Simulation summary

alpha-PbO [P4/nmm]; LDA (VWN); calculated band gap 1.18 eV [observed: band gap = 1.9 eV (tetragonal, indirect)]
C4Br2F6Te [C2/c], at p = 4.5 GPa; rVV10; volume 14.8 Å³ per atom
CuCr2SnO6 [R3]; DFT (PBEsol); volume 10.3 Å³ per atom
Hf2SiGeO8 [Cmmm]; MACE-MPA-0 (machine-learned potential); shear modulus (Hill average) 115.6 GPa; Young's modulus (Hill average) 293.4 GPa; Poisson's ratio (Hill average) 0.269; longitudinal speed of sound in a polycrystal 6.943 km/s; transverse speed of sound in a polycrystal 3.901 km/s; elastic Debye temperature 587.0 K
MnCoGe [P63/mmc], uniaxial [11-20] strain of -0.75%; HSE06 hybrid DFT (remark: doubtful); volume 13.2 Å³ per atom
Cu2InAlSSe3 [P1]; TASK; onset of strong absorption (10 per μm) 2.330 eV; reflectance at 589 nm 23.44 %; refractive index at 589 nm 2.864; extinction coefficient at 589 nm 0.184; refractive index at 193 nm 2.152; extinction coefficient at 193 nm 1.157
Rb2CuNiCl6 [P-3m1], +2% biaxial strain in the (0001) plane; MACE-MPA-0 (machine-learned potential); energy relative to the unstrained cell 2.485 meV/atom; mean in-plane stress, positive in tension 0.709 GPa
Sc4Sb2PS [P4/mmm]; PET-OMAD-S (machine-learned potential); shear modulus (Hill average) 48.25 GPa; Young's modulus (Hill average) 121.6 GPa; elastic constant C11 205.1 GPa; elastic constant C12 22.82 GPa; elastic constant C13 25.05 GPa; elastic constant C33 204.3 GPa
MnV2Te4 [Cm]; DFT (PBEsol); energy of formation -0.26 eV per atom
Al2InGaSe2S2 [Cm], Cm order with 67% unlike pairs; r2SCAN+D4 (remark: doubtful: it includes the strain energy of another functional's geometry); energy relative to the Cm order with 0% unlike pairs -8.240 meV/atom
Ta4RuCo7 [P2/m]; DFT (PBEsol); shortest distance from Co to its first shell of neighbours 2.338 Å; longest distance from Co to its first shell of neighbours 2.857 Å
Ir2AgCu4 [R3m]; r2SCAN meta-GGA; energy of formation 0.11 eV per atom
BaGa2GeO6 [R-3], R-3 order with 67% unlike pairs; LAK; calculated band gap 3.95 eV
RhPt5Al4 [P4/mmm]; MACE-MPA-0 (machine-learned potential); elastic constant C44 71.06 GPa; Poisson's ratio (Hill average) 0.365; longitudinal speed of sound in a polycrystal 4.698 km/s; transverse speed of sound in a polycrystal 2.168 km/s; elastic Debye temperature 297.8 K
Ba5ZnCd5 [Amm2], -1% biaxial strain in the (001) plane; DFT (PBEsol); density of states within about 0.4 eV of the Fermi level 0.874 states/eV per atom; energy relative to the unstrained cell 0.944 meV/atom; mean in-plane stress, positive in tension -0.430 GPa
LaY2B6 [R-3m], +3% (0001) biaxial strain, out-of-plane dimension fixed; HSE06 hybrid DFT; density of states within about 0.2 eV of the Fermi level 0.333 states/eV per atom
vacancy-ordered double perovskite Rb2PtCl6 [Fm-3m]; DFT-LDA; calculated smallest direct gap 1.684 eV
Ru2CoSi [F-43m]; r2SCAN meta-GGA; energy of formation -0.06 eV per atom
CaPt2ZnGe [P4/nmm], at the lattice parameters of CaPt2ZnSi; r2SCAN meta-GGA; density of states within about 0.2 eV of the Fermi level 0.446 states/eV per atom; elastic constant C11 148.5 GPa; elastic constant C12 91.70 GPa; elastic constant C13 143.4 GPa; elastic constant C33 202.2 GPa; elastic constant C44 37.31 GPa
TiSn3S4Se4 [Pm]; rev-vdW-DF2; energy of formation -0.60 eV per atom
CsHgN3O6 [R3]; HSEsol; calculated band gap 2.40 eV
TeSe3O [P1], uniaxial [010] strain of +3%; mTASK (remark: doubtful); mean electron mass 1.01 electron masses
MgLa2 [I4/mmm], at p = 4.5 GPa; DFT (PBEsol); density of states within about 0.2 eV of the Fermi level 1.000 states/eV per atom; mean Fermi velocity 4.032 10⁵ m/s
Li3YBi2 [P-3m1]; r2SCAN meta-GGA; volume 22.6 Å³ per atom
Nb3HfO8 [Pmmm], uniaxial [100] strain of -1%; r2SCAN meta-GGA; density of states within about 0.4 eV of the Fermi level 0.397 states/eV per atom; energy relative to the unstrained cell 0.937 meV/atom; uniaxial stress, positive in tension -2.573 GPa
U2N2S [P-3m1]; DFT (PBEsol); mean distance to the nearest neighbour 2.340 Å; lattice constant a 3.741 Å; lattice constant c 6.376 Å; mean distance from the S site to its 6 nearest neighbours 2.796 Å [observed: a = 3.818, c = 6.61 Å (Ce2O2S type, neutron diffraction)]
Cd2Pb2Se3Te [P3m1]; HSE06 hybrid DFT; onset of strong absorption (10 per μm) 2.320 eV; reflectance at 589 nm 27.76 %; refractive index at 589 nm 3.227; extinction coefficient at 589 nm 0.043; refractive index at 193 nm 1.433; extinction coefficient at 193 nm 1.942
MgLa2CrO6 [R-3], +1.6% biaxial strain in the (0001) plane, other dimensions held; DFT (PBEsol); density of states within about 0.2 eV of the Fermi level 0.539 states/eV per atom; spin polarisation near the Fermi level 100 %; largest spin moment on one atom 1.884 μB; energy relative to the unstrained cell 6.729 meV/atom; mean in-plane stress, positive in tension 5.984 GPa
Pb2ZnS3 [Immm]; PET-OMat-S (machine-learned potential) (remark: without LO-TO splitting); top optical phonon 232 cm⁻¹
LaRuPbSi [P21/m]; SCAN (remark: doubtful: it includes the strain energy of another functional's geometry); energy of formation -0.77 eV per atom
Ba2Cu4Sn3Bi [P-4m2], (100) plane strained biaxially by -1%; r2SCAN meta-GGA (remark: doubtful); density of states within about 0.2 eV of the Fermi level 0.518 states/eV per atom
MoTe2 [P-6m2], at p = 2 GPa; HSE06 hybrid DFT (remark: doubtful); refractive index at 589 nm 4.844 [observed: MoTe2 (2H, P63/mmc) at ambient pressure: refractive index = 4.84 (at 1550 nm, in the basal plane, spectroscopic ellipsometry)]